{"formula": "B4P3N", "sg": "Imm2", "xc": "GFN1-xTB (tight binding)", "cell volume per atom [A^3/atom]": 14.1}
{"formula": "GeS2", "sg": "Pnnm", "experiment": "GeS2 (I-42d): volume = 22.88 Å³/atom (diffraction)", "xc": "HISS", "cell volume per atom [A^3/atom]": 22.2}
{"formula": "K4Cu3Ag", "sg": "Pmm2", "xc": "r2SCAN+SOC", "cell volume per atom [A^3/atom]": 32.6}
{"formula": "potassium aluminum phosphide (K₃AlP₂)", "sg": "#72", "case": "(001)-plane biaxial strain: +2.4%", "experiment": "unstrained K3AlP2 (P-1): volume = 29.67 Å³/atom (diffraction)", "xc": "PET-MAD-S 1.6 (machine-learned potential)", "cell volume per atom [A^3/atom]": 30.0}